SnCdCu2SSe3 (space group Cm, No. 8) (ε = +3% along [010], all other strain components zero) was studied in r2SCAN, where its average nearest-neighbor distance equals 2.422 Å, its minimum first-shell distance around Cu equals 2.304 Å and its maximum first-shell Cu–neighbour separation r_max equals 2.499 Å.

Within PBEsol+DMFT, CrFeSe2 (space group P-4m2) (remark: not the ground state) is found to have a largest screened d-shell local moment in the paramagnetic phase of 1.845 Bohr magnetons, a largest unscreened (instantaneous) d-shell local moment of 2.687 Bohr magnetons and a quasiparticle mass enhancement of 4.279.

Within PBEsol, D022 Ni3Ta (under biaxial strain of +2.4% in the (100) plane, other dimensions fixed) (remark: without LO-TO splitting) is found to have a top zone-centre optical mode of 234 cm⁻¹.

TiPtZn (space group Cmcm) was studied in HSE06, where its D(E) averaged from about 0.2 eV below to about 0.2 eV above E_F equals 0.255 states/eV per atom, its modulus of rigidity (Hill average) equals 53.39 GPa, its VRH-averaged elastic modulus E equals 145.2 GPa, its Poisson's ratio (Hill) equals 0.360, its longitudinal sound velocity v_l (polycrystalline) equals 4.687 km/s and its transverse elastic wave velocity in the polycrystal equals 2.192 km/s.

Within r2SCAN, YNi4Al (space group Cmmm) (remark: without LO-TO splitting) is found to have a top zone-centre optical mode of 394 cm⁻¹.

Within rVV10, alpha-germanium monosulfide (uniaxial strain ∥ [001]: -1.6%) is found to have an atomic volume of 22.0 Å³ per atom. Measurements on unstrained GeS (Pnma) find a volume of 20.48 Å³/atom (diffraction).

Within PBEsol, Al5In2Sb7 (space group R3m, No. 160) (lattice parameters set to In2Ga5Sb7 values) is found to have an average nearest-neighbor distance of 2.678 Å and an avg. NN distance at the Al site (4 neighbors) of 2.675 Å.

Within r2SCAN, Mg2Cd3Se3S2 (space group Cm) is found to have a directional harmonic mean hole mass ⟨1/m_h*⟩⁻¹ of 0.468 m_e, a modulus of rigidity (Hill average) of 17.08 GPa, a VRH-averaged elastic modulus E of 46.34 GPa, a maximum zone-centre phonon frequency ω_max of the modelled cell of 343.2 cm⁻¹, a mixing enthalpy with respect to Cm Mg2Cd3Se5 and Cm Mg2Cd3S5 of 5.365 meV atom⁻¹ and a Poisson's ratio (Hill) of 0.357.

Within TM, BaZnCu2 (space group C2/m) (remark: doubtful) is found to have a D(E) averaged from about 0.4 eV below to about 0.4 eV above E_F of 0.554 states/eV per atom.

Within SOGGA, Rb2PtSe2 (space group Immm) (+2.4% biaxial strain in the (100) plane) (remark: without LO-TO splitting) is found to have a top zone-centre optical mode of 224 cm⁻¹.

Si7Ge9 (space group P3m1, No. 156) was studied in WC, where its atomic volume equals 21.6 Å³ per atom.

WScMgCaO6 (space group Cm, No. 8) was studied in r2SCAN, where its average distance between Ca and its 5 nearest neighbours equals 2.367 Å and its average distance between Mg and its 5 nearest neighbours equals 2.145 Å.